First-principles data

crystal  space group  method  volume [Å³ per atom]  experiment
lithium copper oxide (LiCuO)  No. 139  DFT-HSE06  11.4  volume = 11.50 Å³/atom (diffraction)
Hg4TeSe2S  No. 121  r2SCAN+rVV10  29.4  -